Calculated properties

Q: What does GGA-PBE give for MnOsPtGa [R3m] (+4.5% uniaxial strain along [0001])?
A: The net magnetic moment is 0.00 μB per atom.

Task: estimate the rev-vdW-DF2 result for CaSnZnO3 [P4mm].
Answer: volume 15.6 Å³ per atom

Q: What does PET-OMat-S (machine-learned potential) give for Ba2SbVO6 [Amm2]?
A: The volume is 25.0 Å³ per atom.

Q: What does GGA-PBEsol give for AlIn2P3 [P3m1]?
A: The hole mass (harmonic mean over directions) is 0.205 m_e, the shear modulus (Hill average) is 35.76 GPa, the Young's modulus (Hill average) is 92.11 GPa, the elastic constant C11 is 127.0 GPa and the elastic constant C12 is 48.54 GPa.

In the lab, Ni2MnIn (Fm-3m) shows an ordered moment of 3.7 μB (for Mn, 15 K, XMCD).
Q: What does GGA-PBE give for Ni2MnIn [Fm-3m]?
A: The density of states within about 0.2 eV of the Fermi level is 0.697 states/eV per atom, the mean Fermi velocity is 4.606 10⁵ m/s, the spin polarisation near the Fermi level is -34.72 % and the largest spin moment on one atom is 3.534 μB.

Task: estimate the PET-OMAD-S (machine-learned potential) result for Ga5InP6 [P3m1].
Answer: bulk modulus 75 GPa

Task: estimate the HSE06@PBE result for BiRbF6 [R-3].
Answer: theoretical smallest direct gap 5.514 eV

Task: estimate the GGA-PBEsol result for HfTiPb2O6 [Amm2] (at 3 GPa).
Answer: lattice constant a 3.999 Å, lattice constant b 7.949 Å, lattice constant c 8.141 Å, density 9.454 g/cm³, mean distance to the nearest neighbour 2.042 Å and shortest distance from O to its first shell of neighbours 1.798 Å